1. tetragonal GaZn₂LiSe₄ (I4̄2m): HISS c13 45.06 GPa, c33 78.58 GPa, c44 37.24 GPa, polycrystalline Poisson's ratio ν (Hill average) 0.291, longitudinal wave speed cL in a polycrystal 4.351 km/s, transverse elastic wave velocity in the polycrystal 2.361 km/s
2. rhombohedral AlAuSe₂ (R3̄m): LDA theoretical minimum direct band gap 1.370 eV
3. orthorhombic ordered Mg₀.₇₅Cd₀.₂₅O (Pmmm): MACE-MPA-0 (machine-learned potential) volume 10.8 Å³/atom
4. rhombohedral ordered GaP₀.₁₂₅As₀.₈₇₅ (R3m): PBE0 theoretical energy band gap 2.08 eV
5. alpha-yttrium trialuminide: HSE06 (remark: doubtful: it includes the strain energy of another functional's geometry) E_f -0.50 eV per atom [measured: formation enthalpy -186 kJ/mol (give or take 0.019, at 298 K, by high-temperature Calvet calorimetry)]
6. rhombohedral Sn₂CdSrO₆ (R3): MACE-MPA-0 (machine-learned potential) E_f -1.98 eV per atom
7. monoclinic Al₃GaP₃As (Pm): PBEsol volume 21.0 Å³/atom
8. Ti4In3 (P6/mmm): r²SCAN unit cell dimension a 5.520 Å, length of lattice vector c 5.042 Å, volumetric mass density 6.690 g/cc, mean NN distance 2.683 Å
9. monoclinic InNaRb₂Cl₄ (P2/m): HSE06 maximum zone-centre vibrational frequency of the computational cell 161.5 1/cm
10. rhombohedral SnPb₃Te₄ (R3̄m): MACE-MPA-0 (machine-learned potential) B0 38 GPa
11. tetragonal Ba₄SbTe₂Cl (I4/mmm): LDA lowest q = 0 optical phonon frequency ν_opt (minus sign if imaginary) 39.67 1/cm
12. tetragonal LaSi₂TaO₈ (I4̄): r²SCAN E_f -3.08 eV per atom
13. Ga2NSb (Pmc21), at 2 GPa: MACE-MPA-0 (machine-learned potential) (remark: doubtful: it relaxed to a cell whose proportions differ from the given one's by over 8%) volume 18.5 Å³/atom
14. Ni2Ga2Al (P-3m1): PBEsol E_f -0.52 eV per atom
15. cubic RuNb₃ (Fm3̄m), at 10 GPa: CHGNet 0.3.0 (machine-learned potential) (remark: without LO-TO splitting) highest Γ-point phonon frequency 144 1/cm
16. cubic Ni₇Mn (Fm3̄m), -0.75% biaxial strain in the (001) plane: PBEsol volume 10.5 Å³/atom
17. monoclinic CaSr₃BaO₅ (Cm): HSE06 E_f -2.72 eV per atom
18. monoclinic AuK₄Br₂Cl (P2/m): r²SCAN average electron effective mass 0.67 m0
19. orthorhombic NiCaC₂ (Amm2): MACE-MPA-0 (machine-learned potential) E_f -0.18 eV per atom
20. hexagonal MgBaOS (P6₃mc): PBEsol+D3(BJ) lowest q = 0 optical phonon frequency ν_opt (minus sign if imaginary) 57.82 1/cm
21. hexagonal SnTi (P6₃/mmc): rVV10 E_f -0.04 eV per atom
22. tetragonal WTa₂HfO₁₀ (P4mm), +5.4% shear strain between [110] and [001]: r²SCAN lowest q = 0 optical phonon frequency ν_opt (minus sign if imaginary) -32.75 1/cm
23. orthorhombic RhMo₂Nb (Ama2): PET-OMAD-S (machine-learned potential) modulus of rigidity (Hill average) 83.66 GPa, Young's modulus E in the Hill approximation 224.2 GPa, polycrystalline Poisson's ratio ν (Hill average) 0.340, longitudinal wave speed cL in a polycrystal 5.763 km/s, transverse elastic wave velocity in the polycrystal 2.839 km/s, Debye temperature from elastic constants 380.6 K
24. LiNbO3-type zinc metatitanate (R3c): PBEsol+DMFT theoretical energy band gap 3.88 eV [measured: ZnTiO3 (R-3): band gap 3.06 eV]